DFT results

DFT (PBE) gives LuBiAl2O6 (R3) (-1.2% biaxial strain in the (0001) plane) a volume of 10.7 Å^3/atom.
r2SCAN meta-GGA gives tetragonal perovskite NbKO₃ (uniaxial strain ε = -0.75% along [110]) a volume of 13.0 Å^3/atom. As measured, unstrained NbKO3 (P4mm) has a volume of 12.98 Å³/atom (diffraction).
r2SCAN meta-GGA predicts that triclinic ZnCd₃S₄ (zinc cadmium sulfide) (P1) has a volume of 23.9 Å^3/atom.
DFT (PBEsol) gives orthorhombic InGa₂N₃ (indium gallium nitride) (Cmc2₁) a volume of 12.6 Å^3/atom.
DFT (PBEsol) gives trigonal InGaAlSb₃ (indium gallium aluminum antimonide) (P3m1) (uniaxial strain ε = -2% along [1-100]) a volume of 30.5 Å^3/atom.
DFT (PBEsol) predicts that stishovite (SiO₂) (P4₂/mnm) has a volume of 7.9 Å^3/atom. When it is measured, the volume is 7.77 Å³/atom (diffraction).
rigid-ion Morse (force field) predicts that orthorhombic BaSr₂Ti₃O₉ (barium strontium titanium oxide) (Cmmm) has a volume of 12.3 Å^3/atom.
SevenNet-l3i5 (machine-learned potential) gives monoclinic In₂Ga₃As₅ (indium gallium arsenide) (C2) a volume of 26.0 Å^3/atom.
rev-vdW-DF2 predicts that WReTe4 (P-6m2) has a volume of 25.6 Å^3/atom.
Tersoff (force field) gives R8 Ge a volume of 20.9 Å^3/atom. In experiments on Ge (Fd-3m), the volume is 22.63 Å³/atom (diffraction).
PET-OMat-S (machine-learned potential) gives Mg6Zn2CN (P4/mmm) (-1.6% biaxial strain in the (100) plane) a volume of 16.0 Å^3/atom.
MACE-MPA-0 (machine-learned potential) predicts that cementite-type Ni₃C has a volume of 9.3 Å^3/atom.